HSE06+D3 run on PbH3F2NOS (P-1, no. 2), under 0.5 GPa pressure finished: calculated band-gap energy = 5.6 eV
OFR2 run on AgNi3 (Pm-3m, no. 221) finished: calculated band-gap energy = 0.0 eV
DFT (r2SCAN) run on Rh5IrTi2 (I4/mmm, no. 139) finished: calculated band-gap energy = 0.0 eV
SCAN run on Pt6GeSi2 (Cmcm, no. 63) finished: calculated band-gap energy = 0.0 eV
DFT (PBEsol) run on Ti6CuCo5 (Cmmm, no. 65) finished: calculated band-gap energy = 0.0 eV
SOGGA run on Ni8Gd2SiGe (Immm, no. 71) finished: calculated band-gap energy = 0.0 eV
hybrid DFT (HSE06) run on CaPb2NSb (P4/mmm, no. 123) finished: calculated band-gap energy = 0.0 eV
WC run on TlCuSe (P63/mmc) finished: calculated band-gap energy = 0.0 eV [experiment: TlCuSe (P4/nmm): band gap = 0.56 eV (polycrystal, doped, Arrhenius fit of Hall carrier density)]
hybrid DFT (HSE06) run on AlZn3ScO6 (R3m, no. 160), under 1.5 GPa pressure finished: calculated band-gap energy = 3.9 eV
hybrid DFT (HSE06) run on AlGa5N5As (P3m1) finished: calculated band-gap energy = 0.0 eV
PBEsol+DMFT run on CrRuFe2 (P4/mmm), +0.8% uniaxial strain along [110] finished: calculated band-gap energy = 0.0 eV
HSE06+D3 run on Ge2O3H2 (R-3) finished: calculated band-gap energy = 6.4 eV
hybrid DFT (HSE06) run on Zn2Ba2Se3S (P1, no. 1) finished: calculated band-gap energy = 2.9 eV
PBEsol+DMFT run on CaCdTi4O8 (Amm2) finished: calculated band-gap energy = 0.0 eV
DFT (r2SCAN) run on TlNiS (C2/m, no. 12) finished: calculated band-gap energy = 0.0 eV
hybrid DFT (HSE06) run on PtNiTe10 (C2/m, no. 12), -2% isotropic strain within the (001) plane finished: calculated band-gap energy = 0.0 eV
vdW-DF2 run on AgHf (P4/nmm, no. 129) finished: calculated band-gap energy = 0.0 eV
hybrid DFT (HSE06) run on Co6Hf7 (R-3m, no. 166), lattice parameters set to Nb7Co6 values finished: calculated band-gap energy = 0.0 eV
HSE06+D3(BJ) run on SnSeTe (P2_1/m, no. 11) finished: calculated band-gap energy = 0.0 eV
vdW-DF3-opt1 run on C5H5N3O (P-1, no. 2), under 6 GPa pressure finished: calculated band-gap energy = 1.6 eV
MS2 run on Cu2C2N2SeO (P3m1, no. 156) finished: calculated band-gap energy = 0.0 eV
DFT (r2SCAN) run on Sc3GaAl2N6 (Cm), -1.6% uniaxial strain along [001] finished: calculated band-gap energy = 2.7 eV
hybrid DFT (HSE06) run on ZnN4H8Cl2 (C2/m, no. 12) finished: calculated band-gap energy = 6.3 eV
DD-RSH-CAM run on C10H4N4S4 (P2_1/c, no. 14), under 2 GPa pressure finished: calculated band-gap energy = 3.1 eV [experiment: C10H4N4S4 (P21/c) at ambient pressure: optical gap = 2.61 eV (powder, diffuse reflectance)]